| Compound | Space group | Theory | Elastic constant C44 [GPa] | Poisson's ratio (Hill average) | Longitudinal speed of sound in a polycrystal [km/s] | Transverse speed of sound in a polycrystal [km/s] | Elastic Debye temperature [K] | observed |
|---|---|---|---|---|---|---|---|---|
| tetragonal TaMo<sub>2</sub> | I4/mmm | MACE-MPA-0 (machine-learned potential) | 87.83 | 0.339 | 6.079 | 2.999 | 394.8 | - |
| half-Heusler ZrCoBi | - | DFT-PBEsol | 56.12 | 0.279 | 4.687 | 2.595 | 321.0 | Poisson's ratio = 0.278 (polycrystal, 295 K, ultrasonic speeds of sound), longitudinal speed of sound = 4.613 km/s (polycrystal, 295 K, ultrasonic speeds of sound), transverse speed of sound = 2.558 km/s (polycrystal, 295 K, ultrasonic speeds of sound), Debye temperature = 314 K (polycrystal, 295 K, from elastic constants, ultrasonic speeds of sound) |
| hexagonal rhodium aluminide | P6<sub>3</sub>/mmc | PET-OMAD-S (machine-learned potential) | 69.70 | 0.334 | 5.725 | 2.857 | 397.6 | - |
| rock-salt yttrium monosulfide | Fm-3m | DFT-PBE | 22.96 | 0.300 | 5.666 | 3.028 | 364.3 | C44 = 30 GPa, Poisson's ratio = 0.284 (single crystal, isotropic average of ultrasonic single-crystal elastic constants), longitudinal speed of sound = 5.794 km/s (single crystal, isotropic average of ultrasonic single-crystal elastic constants), transverse speed of sound = 3.18 km/s (from the elastic constants, on a single crystal), Debye temperature = 370 K (from elastic constants, calculated from measured sound velocities, sound velocity) |